Computed values

PET-OMAD-S (machine-learned potential) predicts that tetragonal GeHf2 (I4/mcm) has a heat of formation of -0.72 eV/atom.
PET-OMAD-S (machine-learned potential) gives CsCl-type MoTa a heat of formation of -0.17 eV/atom.
GGA-PBEsol predicts that WMoSi4 (P4/mmm) has a heat of formation of -0.53 eV/atom.
LDA gives orthorhombic CN2NbTa2 (Amm2) (remark: doubtful: it includes the strain energy of another functional's geometry) a heat of formation of -1.19 eV/atom.
In the lab, ZnS (phase not stated) shows a formation enthalpy of -205.98 kJ/mol (298.15 K). GGA-PBE predicts that 4H-zinc sulphide (started as P63mc) has a heat of formation of -0.82 eV/atom.
GGA-PBE gives Cd3PbF8 (Pm-3m) a heat of formation of -2.21 eV/atom.
MACE-MPA-0 (machine-learned potential) gives tetragonal GeHfSiZr (P4/mmm) a heat of formation of -0.64 eV/atom.
PET-MAD-S 1.6 (machine-learned potential) predicts that trigonal Si3Sn (P3m1) has a heat of formation of 0.15 eV/atom.
As measured, MoB (phase not stated) has a formation enthalpy of -88 kJ/mol. GGA-PBEsol predicts that hexagonal MoB (molybdenum monoboride) (P-6m2) has a heat of formation of 0.04 eV/atom.
MACE-MPA-0 (machine-learned potential) gives tetragonal AgCu2Ru (P4/mmm) a heat of formation of 0.31 eV/atom.
GGA-PBEsol predicts that A15 SbV3 has a heat of formation of -0.27 eV/atom.
GGA-PBEsol gives trigonal Ag2AuCd (P-3m1) a heat of formation of -0.04 eV/atom.
r²SCAN predicts that MAX-phase niobium gallium carbide has a heat of formation of -0.63 eV/atom.
rSCAN predicts that LaAl2Ga2 (P-3m1) (remark: doubtful: it includes the strain energy of another functional's geometry) has a heat of formation of -0.42 eV/atom.
GGA-PBEsol gives tetragonal AgRh3 (P4/mmm) a heat of formation of 0.14 eV/atom.
r2SCAN+SOC gives rhombohedral CMoTi (R3m) (remark: doubtful: it includes the strain energy of another functional's geometry) a heat of formation of -0.48 eV/atom.
GGA-PBE gives TaNbP2 (Pc) a heat of formation of -1.01 eV/atom.
GGA-PBE gives cubic ClCs4I3 (Im-3m) a heat of formation of -2.01 eV/atom.
LDA gives ScAu2Mg (Fm-3m) a heat of formation of -0.80 eV/atom.
LDA predicts that tetragonal Al4AsP3 (P-4m2) (remark: doubtful: it includes the strain energy of another functional's geometry) has a heat of formation of -0.56 eV/atom.
As measured, Sn3Y (Pm-3m) has a formation enthalpy of -209.2 kJ/mol, or -0.5421 eV/atom (calorimetry). PET-OMAD-S (machine-learned potential) gives cubic Sn3Y a heat of formation of -0.52 eV/atom.
GGA-PBEsol gives tetragonal CsPSn (P4/nmm) a heat of formation of -0.04 eV/atom.
r²SCAN predicts that hexagonal CRuZr2 (P63/mmc) has a heat of formation of -0.59 eV/atom.
GGA-PBEsol gives trigonal Al2GaPSb2 (P3m1) a heat of formation of -0.20 eV/atom.
GGA-PBEsol gives trigonal C2HfSi (P3m1) a heat of formation of -0.07 eV/atom.
LAK predicts that tetragonal C2GeSi (P-4m2) has a heat of formation of 0.05 eV/atom.
PET-OMAD-S (machine-learned potential) predicts that TaNbAg2 (P4/mmm) has a heat of formation of 0.28 eV/atom.
revPBE gives cubic BrF3Rb4 (Pm-3m) a heat of formation of -2.51 eV/atom.
GGA-PBEsol predicts that W5Nb3 (R32) has a heat of formation of 0.08 eV/atom.
GGA-PBEsol gives chalcopyrite LGSe a heat of formation of -0.88 eV/atom.
PET-MAD-S 1.6 (machine-learned potential) gives cubic La3NSc (Pm-3m) a heat of formation of -0.57 eV/atom.
GGA-PBEsol gives rhombohedral B6MoTa2 (R-3m) a heat of formation of -0.58 eV/atom.